We ran VASP (PBE) on (⅓ ML CN + ⅓ ML NC + ⅓ ML P)/3C-SiC(111) (C face, strain = +2%) (remark: counted from the hydrogen-terminated face) and found that its surface stress increment is -5.42 N/m.

When HfGeO4 (I41/a, no. 88) is calculated with r²SCAN+rVV10, the ρ_calc is 8.50 g cm⁻³, the decomposition energy ΔEd (compound minus competing phases) is -20 meV atom⁻¹ and the E_coh is 6.59 eV atom⁻¹.

We ran r2SCAN meta-GGA on SmAg2Ge2 (I4/mmm) and found that its formation energy from the elements is -0.45 eV atom⁻¹.

We ran RPBE on a (112) slab of EuNiIn2 (Cmcm, no. 63) and found that its ΔE_N (RPBE) is 0.47 eV.

We ran r2SCAN meta-GGA on a (114) slab of CuZnS2 (P-4m2, no. 115) and found that its specific surface energy is 0.55 J/m^2.

When Lu2ThZrSb2 (P2221, no. 17) is calculated with r²SCAN+rVV10, the site magnetic moment (max.) is 0.65 μB, the magnetisation μ0M is 0.00 T, the spin polarization ratio at the Fermi energy (absolute value) is 0.0 % and the E(lowest non-FM order) − E(FM) is -26.8 meV per magnetic atom.

When Th3In2Po3 (P4/mmm) is calculated with r2SCAN meta-GGA, the volume is 34.2 Å^3/atom.

When WAs2 (C2/m, no. 12) is calculated with r²SCAN+rVV10, the volume is 16.8 Å^3/atom.

We ran optB86b-vdW on PbOF (C2/c) and found that its total magnetic moment per atom is 0.00 μ_B/atom.

We ran DFT (PBE) on the (110) surface of LaRu4B4 (P42/n) (another cut) and found that its specific surface energy is 2.11 J/m^2.

We ran DFT (PBE) on a polycrystal of Ag + 0.3% Sb with 25 nm grains separated by Σ5(310) boundaries and found that its segregation energy (E_segr) is -0.373 eV.

We ran r2SCAN meta-GGA on RbLiBi2O6 (R3) and found that its ρ_calc is 5.54 g cm⁻³, its decomposition energy ΔEd (compound minus competing phases) is 18 meV atom⁻¹ and its E_coh is 3.68 eV atom⁻¹.

We ran r2SCAN meta-GGA on a (10-11) slab of Ba2Rh3In (R-3m, no. 166) and found that its specific surface energy is 0.69 J/m^2.

We ran DFT (PBE) on BaNi2Si2 (I4/mmm) and found that its ρ_calc is 5.26 g cm⁻³, its decomposition energy ΔEd (compound minus competing phases) is 65 meV atom⁻¹, its E_coh is 4.61 eV atom⁻¹ and its DOS(EF) is 0.55 per eV per atom.

We ran our DFT code (LDA, rigid bands) on H|Si2Ge1|H at −1.7% strain with 15×10¹² electrons per cm² and found that its Stark shift ΔEg is -87 meV.

We ran r²SCAN+rVV10 on the (001) surface of BaCaSi (Pnma) and found that its specific surface energy is 0.72 J/m^2.

We ran DFT (PBE) on Ba2Ce4Rh11 (R-3m, no. 166) (spin polarisation off) and found that its formation energy from the elements is -0.51 eV atom⁻¹.

When Si: silicon with 2 C, 1 N and 1 H added, and 1 Si removed, structure f2e098 is calculated with our DFT code (PBEsol), the E − E_start is -3.91 eV.

We ran r2SCAN meta-GGA on NpSb2 (Cmce, no. 64) and found that its calculated bandgap energy is 0.00 eV.

When the (001) surface of La2Ru2Ge (Immm) is calculated with r2SCAN meta-GGA, the specific surface energy is 0.84 J/m^2.

We ran HSE (33% exact exchange) defect and phase energies in mass action on a crystal of InP with magnesium doping of 10^17.05 per cm³, thermally annealed at 600 °C following 800 °C growth at anion share 0.7 under hydrogen at 10^−4 bar and found that its supersaturation in energy terms is -0.499 eV.

We ran r²SCAN+rVV10 on PbCuBS3 (P213) and found that its total magnetic moment per atom is 0.00 μ_B/atom.

When B1 VC is calculated with r2SCAN meta-GGA, the calculated bandgap energy is 0.00 eV. When VC (Fm-3m) is measured, the band gap is 0 eV (NaCl type, a metal, no gap).

We ran r2SCAN meta-GGA on Ca2MgH6 (Fm-3m, no. 225) and found that its total magnetic moment per atom is 0.00 μ_B/atom.

We ran r2SCAN meta-GGA on Rb3Cd2Cl2F5 (I4/mmm) and found that its ρ_calc is 4.30 g cm⁻³ and its E_coh is 3.44 eV atom⁻¹.

We ran r²SCAN+rVV10 on a (100) slab of La2ThSi2 (P4/mbm, no. 127) and found that its work function is 2.78 eV.

When Tb2Mg3Ni2 (Cmmm, no. 65) is calculated with r2SCAN meta-GGA, the ρ_calc is 5.63 g cm⁻³, the decomposition energy ΔEd (compound minus competing phases) is -1 meV atom⁻¹ and the DOS(EF) is 0.61 per eV per atom.

When the NV⁻ centre (cap: Sn + 2 Ge) in (+1.6, +0.4, 0)%-strained 3C-SiC is calculated with our DFT code (PBE, 216 sites), the zero-field splitting D is 802.3 MHz and the zero-field splitting parameter E is 95.4 MHz.

When Ti3N2S (P4/nmm) is calculated with r2SCAN meta-GGA, the total magnetic moment per atom is 0.00 μ_B/atom.

When 3R-AgGaO2 is calculated with r2SCAN meta-GGA, the volume is 12.0 Å^3/atom. As measured, AgGaO2 (Pna21) has a volume of 13.59 Å³/atom (293 K, diffraction).

We ran r2SCAN meta-GGA on SrPd2As2 (I4/mmm, no. 139) and found that its ρ_calc is 7.53 g cm⁻³, its decomposition energy ΔEd (compound minus competing phases) is -1 meV atom⁻¹, its E_coh is 3.98 eV atom⁻¹ and its DOS(EF) is 0.38 per eV per atom.

We ran r²SCAN+rVV10 on PbFCl-type CaHCl (P4/nmm) and found that its formation energy from the elements is -1.81 eV atom⁻¹. Measurements on it find a formation enthalpy of -504.2 kJ/mol (at 298 K).